1. NaLiSc2Hf4S12 (C2/m): HSE calculated least direct gap 2.79 eV, calculated band gap with spin-orbit coupling 2.19 eV
2. SrLa3Al4O12 (Im-3m), neutral O vacancy: r²SCAN change of the net moment by a vacancy 0.00 μB
3. TiIn3Mn3SbO12 (R3, No. 146): r2SCAN+U shear modulus 62 GPa, Young's modulus 164 GPa
4. Cu5IrCa6As6(11-22) surface (P-62m, No. 189): r²SCAN (remark: on the IrCu2As3 side of (11−22), next to Ir) barrier to splitting gaseous CH4 in r2SCAN 0.18 eV, barrier to splitting adsorbed CH4 in r2SCAN 0.35 eV, transition-state energy for splitting CH4 in r2SCAN 0.18 eV
5. YAgSe (Pnma): r2SCAN+rVV10 net moment 0.00 μB per atom
6. MgLi4Si2 (R-3m, No. 166): r2SCAN+rVV10 energy of formation -0.18 eV per atom
7. Hf3C2As2 (R-3m, No. 166): r²SCAN density 11.05 g/cm³, cohesive energy 6.52 eV/atom, states at Fermi level 0.221 per eV per atom
8. KBa4CaB3O9Te (I4/mcm, No. 140): r²SCAN energy of formation -2.82 eV per atom
9. Ta4RePt2 (P21/m), (20-1) surface: r²SCAN surface energy 2.43 J/m²
10. AlNiTa (F-43m, No. 216): r²SCAN energy of formation -0.38 eV per atom
11. PbSbTeSeI(0001) surface (P321, No. 150): r2SCAN+rVV10 surface energy 0.09 J/m²
12. Hf3TaWSi3N (P-31m), (11-21) surface: GGA-PBEsol surface energy 2.60 J/m²
13. TiSi6(BH4)4F24 (I222): r2SCAN+rVV10 density 1.89 g/cm³, energy above competing phases 29 meV/atom, cohesive energy 4.33 eV/atom
14. WSb2O6 (P21/c, No. 14): r²SCAN volume 14.0 Å³ per atom [measured: WSb2O6 (P-1): volume = 14.04 Å³/atom (295 K, diffraction)]
15. W11Cu21Se4S40 (C2, No. 5), neutral copper vacancy, μ_Cu at the Cu-rich limit: r²SCAN defect formation energy 1.36 eV
16. Cu3MoAsSe3 (R3m): HSE calculated least direct gap 1.74 eV, calculated band gap with spin-orbit coupling 1.24 eV